First-principles data

r²SCAN run on Ca2 Nb1 O6 Sc1 [P21/c] finished: cell volume per atom = 12.2 Å³/atom
r2SCAN+rVV10 run on Ge7 Pb1 [P-43m] finished: cell volume per atom = 24.6 Å³/atom
r2SCAN+rVV10 run on Ge1 In2 Se1 [R-3m] finished: cell volume per atom = 28.5 Å³/atom
vdW-DF3-opt2 run on F1 Ho1 O1 [R-3m] finished: cell volume per atom = 12.8 Å³/atom
r²SCAN run on Sc3SiSe2 [C2/c] finished: cell volume per atom = 20.5 Å³/atom
r²SCAN run on Fe1 Hf3 Si3 [C2/m] finished: cell volume per atom = 16.0 Å³/atom
r2SCAN+rVV10 run on AgIn3Sb2Te2 [P-4m2] finished: cell volume per atom = 34.1 Å³/atom
r²SCAN run on Nb1 O48 Pb15 Zr16 [P1] finished: cell volume per atom = 14.6 Å³/atom
rev-vdW-DF2 run on Bi2 In2 Te5 [P-3m1] finished: cell volume per atom = 32.8 Å³/atom
r2SCAN+rVV10 run on Ca1 O5 Zn4 [Cmc21] finished: cell volume per atom = 12.6 Å³/atom
r²SCAN run on high-temperature tetragonal La2NiO4 finished: cell volume per atom = 13.4 Å³/atom [measured: volume = 13.61 Å³/atom (diffraction)]
r²SCAN run on Zr6CN2 [P42/mnm] finished: cell volume per atom = 16.5 Å³/atom
r²SCAN run on Bi1 S2 Tl1 [R-3m] finished: cell volume per atom = 27.3 Å³/atom [measured: volume = 26.59 Å³/atom (295 K, diffraction)]
r²SCAN run on Al7 Mg2 [C2/m] finished: cell volume per atom = 17.1 Å³/atom
r2SCAN+rVV10 run on double perovskite Ba2InNbO6 finished: cell volume per atom = 14.2 Å³/atom
r²SCAN run on Cu2 O4 Sr1 [I41/a] finished: cell volume per atom = 12.0 Å³/atom
r2SCAN+rVV10 run on In6 Pt1 Sr1 [P-6m2] finished: cell volume per atom = 27.4 Å³/atom
r2SCAN+rVV10 run on BaPb3Te4 [Cmmm] finished: cell volume per atom = 36.5 Å³/atom
r2SCAN+rVV10 run on B1 N3 Zr4 [Pm-3m] finished: cell volume per atom = 12.6 Å³/atom
r²SCAN run on Al2 O6 W1 [Pbcn] finished: cell volume per atom = 9.5 Å³/atom
r2SCAN+rVV10 run on CaAl2Si2-type BaCd2As2 [P-3m1] finished: cell volume per atom = 27.2 Å³/atom
r2SCAN+rVV10 run on Rb1 Se2 Ti1 [C2/c] finished: cell volume per atom = 31.7 Å³/atom
r2SCAN+rVV10 run on Ag8 Hg4 Se16 Sn3 Tc1 [Cm] finished: cell volume per atom = 27.2 Å³/atom
r2SCAN+rVV10 run on S28 Sn5 Y12 [P1] finished: cell volume per atom = 22.2 Å³/atom
r²SCAN run on Fe6AlSi [P4/mmm] finished: cell volume per atom = 11.7 Å³/atom
r2SCAN+rVV10 run on Ag2BeSnTe4 [I-42m] finished: cell volume per atom = 29.9 Å³/atom
r2SCAN+rVV10 run on Hf1 N2 Y1 [R-3m] finished: cell volume per atom = 12.8 Å³/atom
r²SCAN run on C1 O7 Si1 Y2 [P-1] finished: cell volume per atom = 11.4 Å³/atom [measured: volume = 11.28 Å³/atom (diffraction)]
r²SCAN run on Bi1 Zr1 [Cmcm] finished: cell volume per atom = 25.4 Å³/atom [measured: volume = 24.80 Å³/atom (293 K, diffraction)]
r²SCAN run on Ge1 N1 Y3 [Cmcm] finished: cell volume per atom = 21.1 Å³/atom
r²SCAN run on O4 Y2 [C2/m] finished: cell volume per atom = 12.9 Å³/atom [measured: O4 Y2 (P21/c): volume = 17.16 Å³/atom (diffraction)]
r2SCAN+D4 run on Ge16 S48 Si15 Ti1 [P1] finished: cell volume per atom = 23.5 Å³/atom